DFT results

Q: What does OFR2 give for Heusler Fe₂MnSi?
A: The Fe spin moment is 0.70 μB and the Mn spin moment is 2.43 μB.
In experiments on it, the ordered moment is 2.3 μB (L2_1 full Heusler, for Mn, neutron diffraction).

Task: estimate the MS2 result for cubic SiB₆ (remark: from a calculation that gave no moduli).
Answer: elastic stiffness c11 440 GPa, elastic stiffness c12 18.2 GPa, elastic stiffness c13 18.2 GPa, elastic stiffness c33 440 GPa, elastic stiffness c44 -11.8 GPa and elastic stiffness c66 -11.8 GPa

Q: What does r²SCAN+rVV10 give for double perovskite Ca₂AlNbO₆?
A: The static dielectric constant is 22.5.
Experimentally, Ca2AlNbO6 (P21/c) has a static permittivity of 27 (ceramic, at 7.02 GHz).

Task: estimate the r²SCAN+D4 result for orthorhombic BaEu₂ZnO₅ (Pnma).
Answer: Eu spin moment 5.98 μB

Q: What does GGA-PBE give for α-Sn?
A: The lattice parameter a is 6.654 Å.
When Sn (Fd-3m) is measured, a = 6.489 Å (gray, 298 K).

Task: estimate the RPBE result for monoclinic La₂Ti₂O₇ (P2₁).
Answer: formation energy per atom -3.16 eV atom⁻¹

Task: estimate the r²SCANh result for orthorhombic BiMg₂VO₆ (Pnma).
Answer: formation energy per atom -2.48 eV atom⁻¹

Q: What does GGA-PBE give for tetragonal MnNi (P4/mmm)?
A: The lattice parameter a is 2.557 Å and the unit-cell parameter c is 3.584 Å.
Experiment gives MnNi (P4/mmm) a = 2.6, c = 3.55 Å (L1_0, small primitive tetragonal cell).

Q: What does HSE06+D3 give for C15 HfV2 (Fd-3m)?
A: The aggregate shear modulus is 68.3 GPa, the polycrystalline Young's modulus E is 176 GPa, the isotropic Poisson's ratio is 0.287, the elastic stiffness c11 is 226 GPa, the elastic stiffness c12 is 76.1 GPa and the elastic stiffness c13 is 98.4 GPa.
In the lab, it shows a Poisson's ratio of 0.37 (300 K, ultrasonic), a C11 of 128 GPa (Laves C15, 200 K) and a C12 of 102 GPa (Laves C15, 200 K).

Q: What does r²SCAN give for Heusler Ru2TiSn (Fm-3m)?
A: The volume per atom is 15.3 Å³/atom.

Q: What does rVV10 give for tetragonal CaWO₄ (I4₁/a)?
A: The lattice parameter a is 5.278 Å and the unit-cell parameter c is 11.414 Å.
In experiments on it, a = 5.243, c = 11.376 Å (scheelite, single crystal, single-crystal X-ray diffraction).

Q: What does rVV10 give for 3R-CuCrO₂?
A: The elastic stiffness c33 is 444 GPa, the elastic stiffness c44 is 32.4 GPa and the elastic stiffness c66 is 61.5 GPa.
Experiment gives it a C33 of 470 GPa (experimental value quoted from Aktas et al.).

Task: estimate the AM05 result for Laves phase CsBi₂.
Answer: formation energy per atom -0.34 eV atom⁻¹

Task: estimate the GGA-PBEsol result for CuH (P63mc).
Answer: formation energy per atom 0.08 eV atom⁻¹
Experiment gives it a formation enthalpy of 5.1 kcal/mol, or 0.111 eV/atom (298 K).

Q: What does BLYP give for otavite (CdCO₃) (R3̄c)?
A: The compression modulus is 83 GPa.
Experimentally, it has a bulk modulus of 98 GPa (powder, 295 K, X-ray P-V data to 7.3 GPa).

Task: estimate the rVV10 result for Cs3As (P63cm).
Answer: volume per atom 47.4 Å³/atom
In experiments on Cs3As (P63cm), the volume is 46.77 Å³/atom (293 K, diffraction).

Q: What does r²SCAN give for MgIn2S4 (Imma)?
A: The lattice parameter a is 7.662 Å, the b lattice parameter is 7.579 Å and the unit-cell parameter c is 10.729 Å.

Task: estimate the r²SCAN+rVV10 result for tetragonal Ca₂MgSi₂O₇ (P4̄2₁m).
Answer: volume per atom 12.6 Å³/atom
When it is measured, the volume is 12.81 Å³/atom (300 K, diffraction).

Q: What does B3LYP give for paraelectric SbSI (Pnma) (remark: it relaxed far from the starting structure; of the electrons alone, at long wavelengths)?
A: The refractive index is 2.34 and the n_max − n_min is 1.11.
In the lab, SbSI (phase not stated) shows a refractive index of 3.2 (middle principal value).

Task: estimate the optB88-vdW result for cubic CdS (F4̄3m).
Answer: computed E_gap 0.94 eV
When it is measured, the band gap is 2.4 eV (zincblende, 300 K, direct).

Task: estimate the GGA-PBEsol result for C40 CrSi2 (P6222).
Answer: lattice parameter a 4.366 Å and unit-cell parameter c 6.315 Å
Measurements on it find a = 4.42 Å (γ hP9).

Q: What does MS2 give for rhombohedral PtTe (R3̄m)?
A: The volume per atom is 22.4 Å³/atom.
In experiments on it, the volume is 22.65 Å³/atom (diffraction).

Task: estimate the r²SCAN+D3 result for beta-NaFeO₂.
Answer: computed minimum vertical gap between the valence and conduction bands 2.67 eV

Q: What does SCAN give for spinel ZnCr₂S₄ (Fd3̄m)?
A: The compression modulus is 99 GPa.
When it is measured, the bulk modulus is 96 GPa (300 K, synchrotron powder XRD in a diamond anvil cell with helium).

Task: estimate the B3LYP result for BaSrTi2O6 (Fm-3m).
Answer: formation energy per atom -3.38 eV atom⁻¹

Q: What does r²SCANh give for inverse spinel CuFe₂O₄ (Imma)?
A: The computed minimum vertical gap between the valence and conduction bands is 1.90 eV.

Q: What does revPBE+D3 give for monoclinic NaVSi₂O₆ (C2/c)?
A: The computed minimum vertical gap between the valence and conduction bands is 0.37 eV.

Task: estimate the optB88-vdW result for CsCl-type CsI (Pm3̄m).
Answer: formation energy per atom -1.68 eV atom⁻¹
When it is measured, the formation enthalpy is -1.796 eV/atom (298.15 K, evaluated thermochemical data).

Q: What does r²SCAN+rVV10 give for As2O5 (P212121)?
A: The cohesive energy is 4.17 eV atom⁻¹.
Experiment gives As2O5 (P212121) a cohesive energy of 4.32 eV per atom.

Task: estimate the LC-ωPBE result for tetragonal LaCuOTe (P4/nmm) (on the r2SCAN structure).
Answer: computed minimum vertical gap between the valence and conduction bands 6.51 eV
In the lab, it shows a band gap of 2.31 eV (293 K, optical absorption edge).

Q: What does PBE+D3 give for monoclinic KZn₄(BO₃)₃ (P2/c)?
A: The lattice parameter a is 6.929 Å, the b lattice parameter is 5.016 Å, the unit-cell parameter c is 12.539 Å and the crystallographic angle β is 92.88 °.

Task: estimate the PBE0 result for hexagonal Sc₅Pb₃ (P6₃/mcm).
Answer: magnetization M 0.00 μB per atom